C6H7Br2NO (P21/c): theory against experiment

Volume. Calculations give 12.1 Å³/atom with r2SCAN+rVV10. Experiment gives 12.66 Å³/atom (120 K, diffraction).